orthorhombic CdTiO3 (cadmium titanium oxide) [Pmc21], Ti-site vanadium, 1/8 substitution | HSE06 (remark: doubtful) | computed largest Eg near the Fermi energy 2.751 eV [experiment: undoped CdTiO3 (Pnma): band gap 2.8 eV (powder, diffuse reflectance)]
orthorhombic ZnHfN2 (zinc hafnium nitride) [Fdd2] | HSE06 | unit-cell parameter a 6.665 angstrom | unit cell dimension b 6.667 angstrom | lattice parameter c 9.725 angstrom | density ρ 8.358 g/cm^3 | average distance from each atom to its closest neighbor 2.053 angstrom | Zn–neighbour distance averaged over the 4 closest atoms 2.083 angstrom
orthorhombic Ag2CdGeSe2Te2 [Fmm2] | PBEsol | lowest Γ-point phonon frequency excluding acoustic modes (imaginary reported as negative) 22.12 1/cm
GaScInN3 [Cc] | HSE06 | mixing energy relative to GaIn2N3 and GaSc2N3 in the Imm2 structure -6.187 meV atom⁻¹
monoclinic Co3In2O8 (cobalt indium oxide) [C2/m], neutral In self-interstitial (In_i), supercell of 26 atoms | HSE06 (remark: doubtful: a label or description may not fit the structure that was computed) | average DOS within approximately ±0.4 eV of the Fermi level 0.000 states/eV per atom | net spin magnetic moment per cell 3 Bohr magnetons | maximum atom-resolved spin moment 1.774 Bohr magnetons
tetragonal Tl2PtCl5Br [I4mm] | MACE-MPA-0 (machine-learned potential) | elastic tensor component C44 5.52 GPa | VRH Poisson's ratio 0.241 | polycrystalline longitudinal elastic wave velocity vl 1.711 km/s | speed of sound (shear waves, polycrystal) 0.999 km/s | Debye temperature ΘD from the average sound velocity 106.0 K
tetragonal Ta4NbGe3 (tantalum niobium germanide) [I4/mcm], (100) slab, t_film = 10.1 Å | r2SCAN | surface formation energy 2.57 J/m2
orthorhombic SrLaAgSe3 (strontium lanthanum silver selenide) [Cmcm], neutral interstitial H atom (H_i), 36-atom supercell, referenced to the pure elements | r2SCAN | defect formation enthalpy ΔHf 2.05 eV